{"compound": "K2CdO2", "space_group": "Pbcn", "method": "r²SCAN+rVV10", "net magnetic moment [μB per atom]": 0.0}
{"compound": "Na3Mn2NiP3", "space_group": "Cmme", "method": "r2SCAN", "formation energy [eV per atom]": -0.6}
{"compound": "Cs2Cr3SnO12", "space_group": "R32", "method": "r2SCAN", "net magnetic moment [μB per atom]": 0.0}
{"compound": "HgO", "space_group": "Pnma", "method": "PBE", "formation energy [eV per atom]": -0.3, "measured": "formation enthalpy -21.7 kcal/mol, or -0.471 eV/atom (montroydite, red form)"}
{"compound": "chromic oxide (Cr2O3)", "space_group": "P2_1/c", "method": "r²SCAN+U", "density [g/cm³]": 5.25, "energy above competing phases [meV/atom]": 168, "measured": "Cr2O3 (corundum, R-3c): density 5.21 g/cm³"}
{"compound": "copper(I) perrhenate (CuReO4)", "space_group": "I-4", "method": "r2SCAN", "calculated band gap [eV]": 1.6}
{"compound": "BiThO2F3", "space_group": "P21/m", "method": "r2SCAN", "net magnetic moment [μB per atom]": 0.0}
{"compound": "hexagonal Li2O2", "space_group": "P63/mmc", "method": "r²SCAN+rVV10", "bulk modulus [GPa]": 84, "measured": "bulk modulus 94.77 GPa (powder, synchrotron XRD in a diamond anvil cell to 57 GPa)"}
{"compound": "AgIn3SnP4", "space_group": "R3m", "method": "r²SCAN+rVV10", "net magnetic moment [μB per atom]": 0.0}
{"compound": "ferrous sulfide (FeS)", "space_group": "C2", "method": "r²SCAN+rVV10", "net magnetic moment [μB per atom]": 0.0}
{"compound": "LaAu2Sb", "space_group": "R-3m", "system": "without spin polarization", "method": "r2SCAN", "volume [Å³ per atom]": 24}
{"compound": "K2CoCrS4", "space_group": "C2", "method": "r2SCAN", "remark": "the magnetic order is undecided", "net magnetic moment [μB per atom]": 0.0}
{"compound": "diboron trisulfide (B2S3)", "space_group": "Cc", "method": "r2SCAN", "volume [Å³ per atom]": 14, "measured": "B2S3 (P21/c): volume 20.04 Å³/atom (diffraction)"}
{"compound": "Ba3Er2O6", "space_group": "C2/m", "method": "HSE06", "remark": "4f levels left out", "calculated least direct gap [eV]": 4.03}
{"compound": "TiSnO3", "space_group": "R-3", "method": "PBE", "density [g/cm³]": 4.02, "energy above competing phases [meV/atom]": -9, "cohesive energy [eV/atom]": 5.91}
{"compound": "KSr(OH)Se·4H2O", "space_group": "P4mm", "method": "r²SCAN+rVV10", "formation energy [eV per atom]": -1.3}
{"compound": "OsSbS", "space_group": "P2_1/c", "method": "r2SCAN", "bulk modulus [GPa]": 160}
{"compound": "RuPS", "space_group": "P2_1/c", "method": "r2SCAN", "volume [Å³ per atom]": 15}
{"compound": "FeRuO3F2", "space_group": "Amm2", "method": "r2SCAN", "formation energy [eV per atom]": -1.6}
{"compound": "RuCl2F2", "space_group": "Cmmm", "method": "r²SCAN+rVV10", "calculated least direct gap [eV]": 1.42}
{"compound": "trimanganese tetroxide (Mn3O4)", "space_group": "C2/c", "method": "r²SCAN+U", "density [g/cm³]": 4.63, "measured": "Mn3O4 (I41/amd): density 4.86 g/cm³ (given as specific gravity)"}
{"compound": "Na4AgVCl8", "space_group": "Cmmm", "method": "r²SCAN+rVV10", "volume [Å³ per atom]": 24}
{"compound": "MoCo2ZnAl4", "space_group": "I4/mmm", "method": "r2SCAN", "net magnetic moment [μB per atom]": 0.0}
{"compound": "Pb2FeWO6", "space_group": "Pnma", "method": "r²SCAN+U+rVV10", "net magnetic moment [μB per atom]": 0.0}
{"compound": "Sc2Pt3Si2", "space_group": "Pbam", "method": "PBE", "volume [Å³ per atom]": 16, "measured": "volume 15.87 Å³/atom (298 K, diffraction)"}
{"compound": "HgMnWBr7", "space_group": "C2", "method": "r²SCAN+U+rVV10", "density [g/cm³]": 5.49, "energy above competing phases [meV/atom]": 44}
{"compound": "trivanadium pentoxide (V3O5)", "space_group": "Cc", "system": "transition: Néel", "method": "r²SCAN+U fit to orders, Monte Carlo", "Néel temperature by the fit to orders [K]": 162, "measured": "V3O5 (P2/c): Néel temperature 76 K"}
{"compound": "Fe2O3", "space_group": "C2/m", "method": "HSE06+D3", "formation energy [eV per atom]": -1.8, "measured": "Fe2O3 (α, R-3c): formation enthalpy -824.2 kJ/mol (298 K)"}
{"compound": "MgCrP2O7", "space_group": "P-1", "method": "r²SCAN+U", "calculated least direct gap [eV]": 2.86}
{"compound": "Sm2MnReO6", "space_group": "P2_1/c", "method": "HSE06", "remark": "4f levels left out", "calculated least direct gap [eV]": 3.02}
{"compound": "K2Mn3FeSb4", "space_group": "Cmme", "method": "r2SCAN", "largest atomic moment [μB]": 4.11, "magnetisation [T]": 0.00, "size of the spin polarisation at Fermi level [%]": 0.0, "lead of parallel spins over the best other order [meV per magnetic atom]": -168.1}
{"compound": "Mn5C2", "space_group": "C2/c", "method": "r2SCAN", "net magnetic moment [μB per atom]": 0.2}